DFT results

With Stillinger-Weber (force field), we obtain for Hg2Cd5SeTe6 (Imm2, No. 44) an incompressibility of 44 GPa. With MACE-MPA-0 (machine-learned potential), we obtain for PdMgF4 (Cmmm, No. 65) an incompressibility of 91 GPa. Calculations on Ge5SnN8 (I-4, No. 82) with DFT (PBEsol) yield an incompressibility of 169 GPa. Calculations on rock-salt hafnium nitride with RPBE yield an incompressibility of 258 GPa. In experiments on it, the bulk modulus is 306 GPa (rock salt). Calculations on Au2MgP (Cmcm, No. 63) with DFT (PBEsol) yield an incompressibility of 77 GPa. Calculations on Sn2TiSiO8 (C2/m, No. 12) with MACE-MPA-0 (machine-learned potential) yield an incompressibility of 202 GPa. With MACE-MPA-0 (machine-learned potential), we obtain for Mg3SeTe2 (P-3m1) an incompressibility of 48 GPa. With PET-OMat-S (machine-learned potential), we obtain for Cu2RuTa (P4/mmm, No. 123) an incompressibility of 202 GPa. With DFT (PBE), we obtain for indium phosphide (R-3m, No. 166) an incompressibility of 52 GPa. As measured, InP (F-43m) has a bulk modulus of 71 GPa (from measured elastic constants). With DFT (LDA), we obtain for niobium monoxide (Pm-3m, No. 221) an incompressibility of 280 GPa. Calculations on PbGe (F-43m) (on the lattice of PbSn) with PET-OMat-S (machine-learned potential) yield an incompressibility of 14 GPa. Calculations on rock-salt yttrium bismuthide with DFT (PBE) yield an incompressibility of 54 GPa. Calculations on Zn2Cd3S4Se (R3m, No. 160) with Stillinger-Weber (force field) yield an incompressibility of 72 GPa. With revPBE, we obtain for Al3AsSb2 (Imm2) an incompressibility of 53 GPa. With DFT (LDA), we obtain for silver (Fm-3m, No. 225) an incompressibility of 136 GPa. In the lab, it shows a bulk modulus of 103 GPa (fcc, isothermal). Calculations on TaNb3N4 (Pmm2) with DFT (PBEsol) yield an incompressibility of 345 GPa. With EAM (force field), we obtain for PtPdAu2 (P2/m) an incompressibility of 190 GPa. With DFT (PBEsol), we obtain for C-type lutetium pyrosilicate an incompressibility of 154 GPa. Calculations on Al2GaInO6 (R3, No. 146) with DFT (PBE) yield an incompressibility of 191 GPa. Calculations on BiSbSeTe2 (R3m, No. 160) with PBEsol+D3(BJ) yield an incompressibility of 47 GPa. With DFT (r2SCAN), we obtain for Cr3Si-type Nb3Si an incompressibility of 189 GPa. Calculations on Ga3As2Sb (I-4m2, No. 119) (lattice parameters set to Al3As2Sb values) with PET-OMAD-S (machine-learned potential) yield an incompressibility of 54 GPa. With DFT (LDA), we obtain for nevskite (BiSe) (P-3m1) an incompressibility of 48 GPa. With MACE-MPA-0 (machine-learned potential), we obtain for SiGe (P-6m2) an incompressibility of 79 GPa.